First-principles data

When SiO2 (P42/mnm) is measured, the optical gap is 8.75 eV (single crystal, 290 K, optical absorption threshold).
Q: What does HSE06 give for alpha-cristobalite SiO2?
A: The calculated smallest direct gap is 7.398 eV.

Q: What does r2SCAN give for a (101)-oriented slab of Zr6C2N (~10 Å thick ({301} of the parent tetragonal lattice))?
A: The calculated band gap is 0.0 eV.

Q: What does r2SCAN give for Mo substituting for Ti in Ti2Co3Ni in R-3m (1 in 8) (remark: doubtful: the cells may be in different spin or electronic states, so their differences needn't come from the stated change)?
A: The density of states within about 0.4 eV of the Fermi level is 0.945 states/eV per atom.

Q: What does PBEsol give for Mg3Ir2ZnSi2 in Cm?
A: The density of states within about 0.4 eV of the Fermi level is 0.232 states/eV per atom.

Q: What does PBEsol give for trigonal Rh2Au3Zn4 in #164?
A: The volume is 14 Å³/atom.

Task: estimate the PET-OMat-S (machine-learned potential) result for monoclinic Cs4Co2Se3SF2 in #8.
Answer: transverse speed of sound in a polycrystal 1.974 km/s and elastic Debye temperature 225.3 K

Q: What does PBEsol+D3(BJ) give for monoclinic Zn3SiGe2P6 in #5?
A: The calculated band gap is 0.3 eV.

Q: What does HSE06 give for monoclinic Cs2Li3I5 in #12?
A: The calculated band gap is 4.9 eV.

Q: What does LDA give for Pt substituting for Au in tetragonal ZrAuAl2 in #123 (substituted fraction x = 1/8)?
A: The density of states within about 0.4 eV of the Fermi level is 0.405 states/eV per atom.

Q: What does HISS+SOC give for the (001) surface of Nb3N in Pnma (8.1 Å film)?
A: The work function is 3.4 eV.

Q: What does HSE06 give for a (11-20)-oriented slab of In4NP3 (ca. 10 Å thick)?
A: The ionization potential is 5.6 eV.

Task: estimate the r²SCAN+D3(BJ)+SOC result for hexagonal WPt3 in #194.
Answer: formation energy -0.2 eV/atom

Q: What does PBEsol give for Mo substituting for Ag in AgC2N3 in Pnma (1 in 8) (remark: doubtful: the cell isn't fully relaxed)?
A: The substitution energy is 2.4 eV.

Q: What does r2SCAN give for Cu substituting for Zn (site 2 of 2) in tetragonal MgZn7O8 in #119 (substituted fraction x = 1/14)?
A: The net spin moment of the cell is 0.999 μB, the largest spin moment on one atom is 0.655 μB and the median energy of the optical transitions is 6.618 eV.

Task: estimate the r2SCAN result for a (110) slab of cubic MnRhCoZn in #216 (4.1 Å thick).
Answer: density of states within about 0.2 eV of the Fermi level 0.534 states/eV per atom, spin polarisation near the Fermi level -38.79 % and largest spin moment on one atom 4.249 μB

Q: What does PET-MAD-S 1.6 (machine-learned potential) give for a neutral Li-on-Mo antisite in layered LiMoO2 in R-3m (28-atom cell, from the pure elements)?
A: The formation energy is -3.8 eV.

Task: estimate the r2SCAN result for a (001) slab of tetragonal Sc2GaSn3 in #141 (22.6 Å thick).
Answer: density of states within about 0.2 eV of the Fermi level 0.513 states/eV per atom

Q: What does r²SCAN+D3(BJ) give for a 2D slab of monoclinic Sn5S8Se2 in #12 (1 monolayer)?
A: The cleavage energy is 0.3 J/m2.

Q: What does HSE06 give for MgPb2SSe2 in Imm2?
A: The volume is 26 Å³/atom.

Task: estimate the HSE06 result for neutral Cd on the Zn site in trigonal BeCdZnTe3 in #156 (24-atom simulation cell).
Answer: calculated widest gap near the Fermi level 2.140 eV and calculated gap between filled and empty levels 2.140 eV

Task: estimate the HSE06 result for a (010) slab of monoclinic ScO2 in #12 (10.1 Å thick).
Answer: calculated smallest direct gap 4.319 eV

Q: What does HSE06 give for Ti substituting for Mo in rhombohedral V7Mo in #166 (substituted fraction x = 1/4) (remark: doubtful: it relaxed to a cell whose proportions differ from the given one's by over 8%)?
A: The substitution energy is 0.8 eV.

Task: estimate the HSE12s result for a (001) slab of tetragonal La4YSe5 in #87 (6.0 Å thick).
Answer: density of states within about 0.2 eV of the Fermi level 0.346 states/eV per atom

Q: What does r2SCAN give for monoclinic TiTaNb3C4 in #8?
A: The mean distance from Nb to its 5 nearest neighbours is 2.215 Å and the mean distance from Ta to its 5 nearest neighbours is 2.204 Å.